First-principles data

compound & space group & case & method & volume [Å³/atom] & experiment \\
\hline
defect chalcopyrite CdGa$_2$Se$_4$ & I$\bar{4}$ & (110) plane strained biaxially by +0.75% & DFT (r2SCAN) & 26.4 & unstrained CdGa2Se4 (I-4): volume 25.28 Å³/atom (diffraction) \\